DFT results

Q: What does revPBE give for B substituting for C in Si3C (space group C2/m) (25% B)?
A: The density of states within about 0.4 eV of the Fermi level is 0.113 states/eV per atom.

Task: estimate the PBE result for a 2D sheet of Cr₂I₃Br₃ (remark: doubtful).
Answer: electron affinity 4.9 eV

Q: What does SevenNet-l3i5+D3(BJ) (machine-learned potential) give for a 2D sheet of HfO₂ (space group P3̄m1) (1L)?
A: The cleavage energy is 0.4 J/m2.

Task: estimate the r2SCAN result for Ta substituting for Ti (Ta_{Ti}) in Ba₂TiRuO₆ (space group Fm3̄m) (substitution level 1/4).
Answer: density of states within about 0.4 eV of the Fermi level 0.235 states/eV per atom, spin polarisation near the Fermi level -95.55 %, net spin moment of the cell 7 μB and largest spin moment on one atom 1.020 μB

Q: What does r²SCAN+D3(BJ) give for Si substituting for Ga (Si_{Ga}) in InGaSeTe (space group R3m) (x_Si = 11.1%)?
A: The calculated widest gap near the Fermi level is 0.792 eV and the calculated gap between filled and empty levels is 0.000 eV.

Q: What does SCAN give for Cd₂PCl (space group P3m1) (remark: doubtful: it includes the strain energy of another functional's geometry)?
A: The formation energy is -0.5 eV/atom.

Task: estimate the PBE result for L12 Cu₃Au.
Answer: volume 14 Å³/atom
Experiment gives Cu3Au (Pm-3m) a volume of 13.08 Å³/atom (diffraction).

Task: estimate the PBE+D4 result for a neutral Te interstitial (Teᵢ) in Li₂Sr₂CTe (space group Pmn2₁) (periodic cell with 24 atoms).
Answer: calculated widest gap near the Fermi level 0.350 eV and calculated gap between filled and empty levels 0.350 eV

Task: estimate the PBE+D3 result for a sheet of In3Se2S (space group Cm) (2 layers).
Answer: electron affinity 4.6 eV

Q: What does r²SCAN+D4 give for a 2D sheet of beta-GaSe (space group P6₃/mmc) (N = 3 layers) (remark: doubtful)?
A: The mean electron effective mass is 0.33 m_e.

Q: What does PBE give for the (112̄0) surface plane of Nb₂C (space group P3̄m1) (film thickness 4.7 Å)?
A: The surface energy is 3.0 J/m2.

Q: What does MS2 give for a 2D sheet of 2H-WTe₂ (space group P6₃/mmc) (N = 3 layers)?
A: The calculated band gap is 1.0 eV.
Experimentally, WTe2 (1T', 6-layer polytype) has a band gap of 0.06 eV (quantum spin Hall monolayer on bilayer graphene/6H-SiC, ARPES).